Calculated properties

tetragonal Hf$_{8}$In (#139)
functional: PBEsol
energy of formation: -0.1 eV per atom

chalcopyrite CuAlSe$_{2}$, under biaxial strain of -2% in the (100) plane
functional: PBEsol
remark: doubtful
static permittivity: 10
experiment: unstrained CuAlSe2 (I-42d): static permittivity 8.28 (in the basal plane, polarised infrared reflectivity)